DFT results

[HSE06] monoclinic K2CaSnO4 (P2/m), Ca_{K}^× center (site 2 of 2), 32-site supercell: calculated widest gap near the Fermi level = 3.308 eV, calculated gap between filled and empty levels = 0.000 eV
[HSE12s] triclinic InGaAlP3 (P1), P_{In}^× center (site 1 of 2), 24-site supercell: calculated widest gap near the Fermi level = 0.993 eV, calculated gap between filled and empty levels = 0.993 eV
[r2SCAN+D4] trigonal Ga2Al4P3As3 (P3m1), Mg_{Al} center (site 4 of 4), 1 in every 16 substituted: calculated widest gap near the Fermi level = 1.538 eV, calculated gap between filled and empty levels = 0.000 eV
[HSE06] monoclinic ScInGaN3 (Cc), Ti_{Sc} center, 1 in every 6 substituted: calculated widest gap near the Fermi level = 3.060 eV, calculated gap between filled and empty levels = 0.000 eV
[RS-DDH] La3AlO6 (Cmc21): calculated widest gap near the Fermi level = 6.633 eV, calculated gap between filled and empty levels = 6.633 eV
[B3LYP] monoclinic SrAgCrSe3 (P21/m), Pb_{Ag} center, 1 in every 4 substituted (remark: doubtful): calculated widest gap near the Fermi level = 1.046 eV
[CAM-B3LYP] monoclinic ZrS3 (P21/m), Fe_{S} center (site 1 of 3), 2.78% Fe substitution (remark: doubtful: the k-mesh, or the interpolation on it, may be too coarse): calculated widest gap near the Fermi level = 4.137 eV, calculated gap between filled and empty levels = 4.137 eV; vs experiment: undoped ZrS3 (P21/m): band gap 2.0 eV (roughly, at an unstated temperature)
[LDA] cubic Li3NbO4 (I-43m), Ga_{Nb} center, 1 in every 4 substituted: calculated widest gap near the Fermi level = 3.546 eV, calculated gap between filled and empty levels = 0.072 eV
[PBE0@PBE] Zr3HfO8 (Pmm2), neutral O vacancy (site 1 of 6), 24-atom cell: calculated widest gap near the Fermi level = 3.477 eV, calculated gap between filled and empty levels = 2.681 eV
[HSE06] hexagonal BaCeN2 (P63/mmc): calculated widest gap near the Fermi level = 1.455 eV, calculated gap between filled and empty levels = 1.455 eV
[HSEsol] HfTiSSe3, Ti_{Hf}^× center in a sheet, 36-site supercell: calculated widest gap near the Fermi level = 0.630 eV, calculated gap between filled and empty levels = 0.630 eV
[TASK] monazite-type LaVO4, Gd_{V} center, 1 in every 4 substituted: calculated widest gap near the Fermi level = 1.486 eV, calculated gap between filled and empty levels = 0.735 eV; vs experiment: LaVO4 (P21/c): optical gap 3.4 eV (roughly, from a Tauc plot that assumes an indirect gap, at room temperature, by diffuse reflectance, on a polycrystal)
[HISS] α-SrSiO3 (C2/c), In substituting for Si (site 1 of 2), 1 in 6: calculated widest gap near the Fermi level = 4.908 eV, net spin moment of the cell = 1 μB, largest spin moment on one atom = 0.353 μB
[HSE06] monoclinic SnGe7Si4 (Pm), H_{i}^× center, 24-site supercell: calculated widest gap near the Fermi level = 0.640 eV, calculated gap between filled and empty levels = 0.000 eV
[r2SCAN+D3(BJ)] monoclinic Hf3ZrS7Se (Pm), Pt_{Hf} center (site 2 of 3), 1 in every 6 substituted: calculated widest gap near the Fermi level = 0.853 eV, calculated gap between filled and empty levels = 0.853 eV
[HSE06] orthorhombic BeCd3O4 (Pmn21), Cu_{Cd} center (site 2 of 2), 1 in every 12 substituted: calculated widest gap near the Fermi level = 1.895 eV, calculated gap between filled and empty levels = 1.895 eV, net spin moment of the cell = 1 μB, largest spin moment on one atom = 0.765 μB
[HSE06] monoclinic In5Al2As6Sb (Cm), In_{Al}^× center (next to 4 As), 28-site supercell: calculated widest gap near the Fermi level = 0.538 eV, calculated gap between filled and empty levels = 0.538 eV
[M06] Cu2ZnSiS4 (Pmn21): calculated widest gap near the Fermi level = 3.347 eV, calculated gap between filled and empty levels = 3.347 eV; vs experiment: band gap 3.04 eV (orthorhombic, wurtzite-derived)
[HSE06] monoclinic Sr2Ag2ZrS5 (C2/m): calculated widest gap near the Fermi level = 1.161 eV, calculated gap between filled and empty levels = 1.161 eV
[HSE06+D3(BJ)] HgO (P3221), As substituting for O, 1 in 12: calculated widest gap near the Fermi level = 1.000 eV, calculated gap between filled and empty levels = 1.000 eV, net spin moment of the cell = 1 μB, largest spin moment on one atom = 0.310 μB; vs experiment: undoped HgO (montroydite, Pnma): band gap 1.9 eV
[BEEF-vdW] Zn2SiO4-II, Be_{Zn} center, 1 in every 8 substituted: calculated widest gap near the Fermi level = 3.101 eV, calculated gap between filled and empty levels = 3.101 eV; vs experiment: undoped Zn2SiO4 (willemite, R-3): band gap 5.4 eV
[HSE06] cubic LiScRhSb (F-43m), Rh_{Li}^× center, 64-site supercell (remark: doubtful): calculated widest gap near the Fermi level = 0.687 eV, calculated gap between filled and empty levels = 0.687 eV
[B3LYP] beta-PbO2, Lu_{Pb} center, 25% Lu substitution: calculated widest gap near the Fermi level = 0.535 eV, calculated gap between filled and empty levels = 0.000 eV, net spin moment of the cell = 1 μB, largest spin moment on one atom = 0.224 μB; vs experiment: undoped PbO2 (β, P42/mnm): optical gap 1.7 eV
[PBE0] rhombohedral Zn2Cr3GaSe8 (R-3m), V_{Se}^× center (next to 3 Cr and 1 Zn), 28-site supercell (remark: not the ground state; doubtful: the moment doesn't fit the electron count, so bands are partly filled on this k-mesh): calculated widest gap near the Fermi level = 0.293 eV, calculated gap between filled and empty levels = 0.000 eV, net spin moment of the cell = 19.75 μB, largest spin moment on one atom = 3.529 μB
[DD-RSH-CAM] GaAl2P2As (Cm), neutral P vacancy (next to 2 Al and 2 Ga), 36-atom cell: calculated widest gap near the Fermi level = 1.278 eV, calculated gap between filled and empty levels = 0.000 eV
[PBEsol] monoclinic ScCu4Ga3O8 (P2/m), Cu_{i}^× center, 32-site supercell: calculated widest gap near the Fermi level = 0.742 eV, calculated gap between filled and empty levels = 0.000 eV
[BEEF-vdW] triclinic MnBiNbO5 (P1), Pb_{Bi} center, 1 in every 4 substituted: calculated widest gap near the Fermi level = 0.692 eV, calculated gap between filled and empty levels = 0.692 eV
[WC] rocksalt KBr, Na_{K} center, 1 in every 16 substituted: calculated widest gap near the Fermi level = 4.115 eV, calculated gap between filled and empty levels = 4.115 eV; vs experiment: undoped KBr (rock-salt, Fm-3m): band gap 7.5 eV (approximate)
[r²SCAN] Mg2Zn4S3Se3 (Cm), neutral S-on-Se antisite (next to 4 Zn), 48-atom cell: calculated widest gap near the Fermi level = 2.438 eV, calculated gap between filled and empty levels = 2.438 eV
[DD-r2SCANH] In3P2As (P-4m2), Ga substituting for In (site 2 of 3), 1 in 24: calculated widest gap near the Fermi level = 1.059 eV, calculated gap between filled and empty levels = 1.059 eV
[HSE06] monoclinic SnGe3Se8 (C2), V_{Ge}^× center (site 1 of 2), 36-site supercell: calculated widest gap near the Fermi level = 1.520 eV, calculated gap between filled and empty levels = 1.520 eV
[PBE0] PbSnSSe (R3m), neutral S interstitial, 32-atom cell: calculated widest gap near the Fermi level = 0.502 eV, calculated gap between filled and empty levels = 0.502 eV